With HSEsol, we obtain for a (11-20)-oriented rhombohedral CuAlSe2 surface (space group R3m, rhombohedral) (5.9 Å film) a calculated smallest direct gap of 0.921 eV. Experiment gives bulk CuAlSe2 (chalcopyrite, I-42d) a band gap of 2.67 eV (298 K).
Calculations on the (010) surface of Bi3PS3 (space group P21/m) (4.1 Å film) with N12-SX yield a calculated smallest direct gap of 1.735 eV.
With HSE06, we obtain for a (0 1 0)-oriented orthorhombic CdTe surface (space group Pbca, orthorhombic) (9.2 Å film) a calculated smallest direct gap of 2.407 eV. Measurements on bulk CdTe (F-43m) find a band gap of 1.5 eV (bulk).
Calculations on a (0 1 0)-oriented monoclinic Hg3SSe2 surface (space group Cc, monoclinic) (19.3 Å film) with PBEsol (remark: doubtful: the gap is so narrow that the bands may be crossed or inverted) yield a calculated smallest direct gap of 0.051 eV.
With HSE06, we obtain for a (0 0 1)-oriented monoclinic Cu2ZrSSeTe surface (space group C2/m, monoclinic) (21.1 Å film) a calculated smallest direct gap of 0.945 eV.
Calculations on a (10-10)-oriented alpha-UO3 surface (space group P-3m1, trigonal) (13.0 Å film) with r2SCAN+D3(BJ) yield a calculated smallest direct gap of 2.076 eV. In experiments on bulk UO3 (P21), the band gap is 2.17 eV (experimental value quoted from Idriss).
Calculations on a nanosheet of monoclinic ZrPtSSe3 (space group Cm, monoclinic) (1 layer) with rVV10 yield a calculated smallest direct gap of 0.699 eV.
Calculations on KO (space group Cmce) with r2SCAN+D3(BJ)-ATM yield a calculated smallest direct gap of 3.081 eV.
With r2SCAN, we obtain for a (1 0 0)-oriented tetragonal Cs2MgBr4 surface (space group I4/mmm, tetragonal) (8.0 Å film) a calculated smallest direct gap of 4.353 eV.
Calculations on a (0 1 0)-oriented orthorhombic NaLiTe surface (space group Pnma, orthorhombic) (11.4 Å film) with LDA yield a calculated smallest direct gap of 2.016 eV.
With HSE06, we obtain for a (100) thin film of SrAl2Te4 (about 12 Å thick (on the ordered crystal's own axes)) a calculated smallest direct gap of 2.463 eV.
With HISS, we obtain for rhombohedral HCoO2 (space group R-3m, rhombohedral) a calculated smallest direct gap of 5.336 eV.
With HISS, we obtain for the (11-20) surface of In2Ga2STe3 (space group R3m) (6.2 Å film) a calculated smallest direct gap of 1.009 eV.
With r2SCAN+D3(BJ)+SOC, we obtain for a (0 1 0)-oriented monoclinic CsSnFBr2 surface (space group P2_1/m, monoclinic) (13.1 Å film) (remark: doubtful: the cells may differ in a second way, such as a distortion that only some of them made, so their differences needn't come from the stated change) a calculated smallest direct gap of 3.422 eV.
Calculations on a (1 1 0)-oriented tetragonal LiAlSe2 surface (space group I-42d, tetragonal) (6.2 Å film) with r2SCAN yield a calculated smallest direct gap of 2.870 eV. Experimentally, bulk LiAlSe2 (Pna21) has a band gap of 3.6 eV (powder, optical band gap).
With BLYP+D3, we obtain for a (1 0 0)-oriented tetragonal ordered AlP0.8Sb0.2 surface (space group I-4, tetragonal) (4.4 Å film) a calculated smallest direct gap of 0.405 eV.